copper indium telluride (R-3m) / r2SCAN+SOC / V/N: 24.9 Å^3/atom [observed: CuInTe2 (I-42d): volume 29.33 Å³/atom (diffraction)]
Mg$_{2}$O$_{6}$SiTi (R3), (10-10) biaxial strain, ε = -1.6% / DFT (PBE) / V/N: 9.5 Å^3/atom
wurtzite indium(III) arsenide (P6$_{3}$mc) / DFT-LDA (remark: doubtful) / Voigt–Reuss–Hill shear modulus: 25.43 GPa / Hill-averaged Young's modulus: 67.00 GPa / elastic constant C$_{11}$: 96.89 GPa / elastic constant C$_{12}$: 50.49 GPa / elastic constant C$_{13}$: 34.39 GPa / elastic constant C$_{33}$: 117.7 GPa [observed: InAs (F-43m): shear modulus 28 GPa, Young's modulus 74 GPa]
Co$_{2}$GeSi (P2$_{1}$), uniaxial strain ε = -1.5% along [001] / DFT (PBE) / computed band-gap energy: 0.00 eV